Simulation summary

When cubic LaPd3B (#221) is calculated with PBEsol (remark: doubtful), the cell volume per atom is 16 Å³ per atom. In experiments on it, the volume is 15.13 Å³/atom (diffraction).